- Cu2Al3 (space group P-3m1), ε_[11-20] = +2%, uniaxial: vdW-DF-cx DOS near EF (about ±0.2 eV) 0.275 states/eV per atom, strain energy 2.355 meV atom⁻¹, uniaxial stress (tension positive) 2.200 GPa
- Hf4RhZn (space group P4/mmm): HSE06 hybrid DFT average volume per atom 19 Å^3/atom
- Ag2GeS3 (space group Cmc21): HSE06 hybrid DFT calculated energy band gap 1.7 eV; vs experimental value: optical gap = 2.04 eV (extrapolated as for an indirect gap, at an unstated temperature, by diffuse reflectance, on a polycrystalline sample)
- ordered Cd0.6Zn0.4S (space group R3m): DFT (PBEsol) (remark: doubtful) ε∞ (isotropic average) 6.344, polarization-averaged long-wavelength refractive index 2.519
- 2H-WSe2, strained +1.2% in shear between [11-20] and [1-100]: r2SCAN+D3(BJ) (remark: without LO-TO splitting) highest-frequency Γ mode without LO–TO splitting 311 1/cm; vs experimental value: unstrained WSe2 (P63/mmc): highest zone-centre phonon = 310 cm⁻¹ (resonant Raman scattering)
- GaAl4P2As3 (space group Imm2): r2SCAN+rVV10 hole eff. mass (directional harmonic avg.) 0.301 m₀
- ordered W0.8Mo0.2 (space group Fmmm), ε_[010] = +0.8%, uniaxial: PET-OMAD-S (machine-learned potential) (remark: without LO-TO splitting) highest-frequency Γ mode without LO–TO splitting 230 1/cm
- YB2C2 (space group P4/mbm): DFT (PBEsol) e-ph resistivity at 300 K (I ∥ ab) 15.11 uOhm cm, phonon-limited electrical resistivity ρc at 300 K 14.87 uOhm cm, λep 0.433, electronic MFP λe (T = 300 K) 10.96 nm; vs experimental value: electron–phonon coupling constant = 0.4 (polycrystal, by McMillan's formula, McMillan formula with Tc = 1.0 K)
- In2AuAlSb2P2 (space group P1): optB86b-vdW calculated lowest direct bandgap 0.553 eV
- Ba2CuO2F (space group R-3m): r2SCAN meta-GGA arithmetic mean of the Voigt and Reuss shear moduli 13.37 GPa, VRH-averaged elastic modulus E 36.77 GPa, C11 83.55 GPa, C12 53.66 GPa, C13 40.07 GPa
- Rb2PbCd2S4 (space group C2/m): DFT (PBEsol) static dielectric constant 23
- Cd2HgS2Te (space group Cm): r2SCAN meta-GGA average volume per atom 29 Å^3/atom
- BaSrMgAs2 (space group Cmc21): DFT (PBEsol) average volume per atom 30 Å^3/atom
- HfSe2 (space group P63mc): r2SCAN+rVV10 average volume per atom 26 Å^3/atom
- PtZn2Al (space group P4/mmm): r2SCAN+SOC calculated energy band gap 0.0 eV
- Ca2CuNiGe2 (space group P-4m2): HSE06 hybrid DFT enthalpy of formation -0.5 eV/atom